Calculated properties

| compound | space group | system | functional | computed lowest direct band-gap energy E_dir [eV] | experiment |
|---|---|---|---|---|---|
| hexagonal AlCuO2 | P63/mmc, hexagonal | on the lattice of CuGaO2 | r2SCANh | 3.867 | - |
| t-ZrO2 | - | +1% uniaxial strain along [110] | DFT-PBE | 4.086 | ZrO2 (tetragonal, P42/nmc): smallest direct gap = 5.87 eV (film, nanostructure, 5 nm layers in Al2O3 nanolaminate, Al2O3 absorption subtracted, optical transmission and reflection) |
| orthorhombic GeS | Cmcm, orthorhombic | - | HSE06@PBE | 1.458 | GeS (Pnma): smallest direct gap = 1.59 eV (single crystal, 295 K, photoreflectance) |
| monoclinic Ga3InO6 | Cm, monoclinic | - | HSE06@PBE | 3.315 | In0.5Ga1.5O3 (alloy, monoclinic beta-Ga2O3 type (dominant), C2/m): band gap = 4.55 eV (film) |
| orthorhombic Al2TlKF8 | Cmmm, orthorhombic | +2% biaxial strain in the (001) plane | HSE06@PBE | 7.255 | - |
| orthorhombic HfO2 | Pca21, orthorhombic | +1% uniaxial strain along [100], other dimensions held | HSE06@PBE | 6.512 | unstrained HfO2 (monoclinic, P21/c): smallest direct gap = 5.61 eV (powder, 300 K, diffuse reflectance) |
| cubic GaB3P4 | P-43m, cubic | - | PBE0 | 1.959 | - |
| tetragonal AlInPSb | P-4m2, tetragonal | -1% uniaxial strain along [100] | B3PW91 | 1.222 | - |
| cubic BiHfSrKO6 | F-43m, cubic | - | PBE0@PBE | 3.662 | - |
| trigonal ScLaO3 | P3m1, trigonal | - | RPBE | 3.727 | ScLaO3 (Pnma): band gap = 6.0 eV (onset of optical conductivity) |
| orthorhombic InI | Cmcm, orthorhombic | - | SCAN | 1.746 | - |
| hexagonal GeSiC2 | P-6m2, hexagonal | -0.5% uniaxial strain along [0001] | HSE06@PBE | 2.310 | - |